## Fe6 S11 Zn2 (space group C2, No. 5)
r²SCAN results
formation enthalpy: -0.58 eV per atom

## CaCoSiH (space group P4/nmm)
r²SCAN results
crystal density: 3.64 g/cm³
E_compound − E_competing phases: 65 meV atom⁻¹
cohesion energy: 3.98 eV per atom
electronic density of states at the Fermi level N(EF): 0.25 per eV per atom

## Cu4 Fe1 Ga3 O11 Rh2 (space group P3m1, No. 156)
r2SCAN+U results
formation enthalpy: -1.36 eV per atom

## Cr1 Ir2 (space group Cmcm, No. 63)
r²SCAN results
crystal density: 17.67 g/cm³
cohesion energy: 6.15 eV per atom
electronic density of states at the Fermi level N(EF): 0.721 per eV per atom

## Cu1 O2 Ru1 (space group P21/m, No. 11)
r2SCAN+U results
calculated band gap Eg: 0.61 eV

## Co1 Mg2 Se3 (space group P4/nmm, No. 129)
r2SCAN+rVV10 results
crystal density: 4.82 g/cm³
E_compound − E_competing phases: 46 meV atom⁻¹
cohesion energy: 3.82 eV per atom
electronic density of states at the Fermi level N(EF): 0.22 per eV per atom

## Mg7 O12 V5 (space group Cm, No. 8)
r2SCAN+U results
calculated minimum direct energy gap: 2.27 eV

## Cs2ErInBr6 (space group I4/m)
HSE06 results
remark: 4f levels left out
calculated minimum direct energy gap: 3.54 eV
calculated electronic band gap Eg with SOC included: 3.44 eV

## Nb2 S4 V1 (space group Pnnm, No. 58)
r²SCAN results
magnetic moment: 0.00 μB/atom

## NbBeB (space group P-6m2), (11-21) surface
r²SCAN results
surface formation energy: 3.60 J m⁻²

## Nb1 S6 Si1 Sn2 (space group C2, No. 5)
r2SCAN+rVV10 results
cell volume per atom: 22.9 Å³ per atom

## Bi1 Sc3 Te6 (space group P21/m, No. 11)
r2SCAN+rVV10 results
crystal density: 5.80 g/cm³
E_compound − E_competing phases: 24 meV atom⁻¹
cohesion energy: 4.15 eV per atom

## O12 V5 (space group I-4, No. 82), (100)-oriented surface
r²SCAN results
surface formation energy: 0.43 J m⁻²

## H3 Ta4 (space group I-43d, No. 220)
r2SCAN, harmonic results
lowest Γ-point optical phonon frequency (r2SCAN, negative if imaginary): 118 cm-1
ω_max(Γ) (r2SCAN, no LO-TO splitting): 1442 cm-1
minimum r2SCAN phonon frequency at cell-doubling zone-boundary points (negative if imaginary): 80 cm-1
r²SCAN minimum phonon frequency (negative if imaginary, otherwise set to 0): 0 cm-1
highest lattice vibrational frequency from the r2SCAN meta-GGA: 1455 cm-1
first moment of the normalized r2SCAN phonon density of states: 647 cm-1

## Co2 Ta1 Zr1 (space group P21/m, No. 11)
GGA-PBEsol results
calculated band gap Eg: 0.00 eV

## Pt1 Sc1 Si1 (space group P-62m, No. 189)
r²SCAN results
magnetic moment: 0.00 μB/atom

## Ni1 O3 Pd2 (space group Ama2, No. 40)
r2SCAN+U results
largest atomic magnetic moment: 1.60 μB
μ_0M_s: 0.00 T
magnetic energy difference ΔE = E_other − EFM (lowest-energy other order): -11 meV per magnetic atom

## Au2 C1 Cr2 (space group P-3m1, No. 164)
r²SCAN results
magnetic energy difference ΔE = E_other − EFM (lowest-energy other order): -229 meV per magnetic atom

## Al1 Ni2 Re1 (space group I4/mmm, No. 139), non-spin-polarized
r²SCAN results
cell volume per atom: 12.3 Å³ per atom

## monoclinic LiVO3 (space group C2/c)
the RPA on two polymorphs (on r2SCAN's orbitals) results
energy above the other polymorph in the random phase approximation: 10 meV atom⁻¹

## Al1 Fe1 Rh2 (space group P4/mmm, No. 123)
r²SCAN results
largest atomic magnetic moment: 3.40 μB
μ_0M_s: 0.00 T
magnitude of the spin polarization at the Fermi level: 0.00 %
magnetic energy difference ΔE = E_other − EFM (lowest-energy other order): -47 meV per magnetic atom

## Cu1 O3 Zn2 (space group Imm2, No. 44)
r²SCAN results
largest atomic magnetic moment: 0.64 μB
μ_0M_s: 0.00 T
magnetic energy difference ΔE = E_other − EFM (lowest-energy other order): -18 meV per magnetic atom

## Bi (space group Cmce, No. 64)
r2SCAN+rVV10 results
cell volume per atom: 35.5 Å³ per atom
measured: Bi (R-3m): volume 35.39 Å³/atom (diffraction)

## Co3 Nb1 P2 (space group Ama2, No. 40)
r2SCAN+rVV10 results
largest atomic magnetic moment: 1.64 μB
μ_0M_s: 0.39 T
magnitude of the spin polarization at the Fermi level: 98 %
magnetic energy difference ΔE = E_other − EFM (lowest-energy other order): 19 meV per magnetic atom